4H hexagonal silver / rSCAN (remark: doubtful) / mean density of states in a window of roughly ±0.4 eV centred on EF: 0.264 states/eV per atom
ordered Ti3Al0.5In0.5C [Pmma], m/n superlattice, m = 2, n = 2 / PBEsol / mean bond length at the In site for 12-fold coordination: 2.972 Å
ordered Hf0.5Zr0.5TiNbN3 [P3m1], m/n superlattice, m = 2, n = 2 / AM05 / mean density of states in a window of roughly ±0.4 eV centred on EF: 0.385 states/eV per atom
half-Heusler HfPdSn [F-43m] / PBEsol / density ρ: 10.84 g cm⁻³ / mean nearest-neighbor separation: 2.718 Å / a-axis lattice constant: 6.277 Å / mean bond length at the Hf site for 4-fold coordination: 2.718 Å; vs experiment: a = 6.299 Å (diffraction)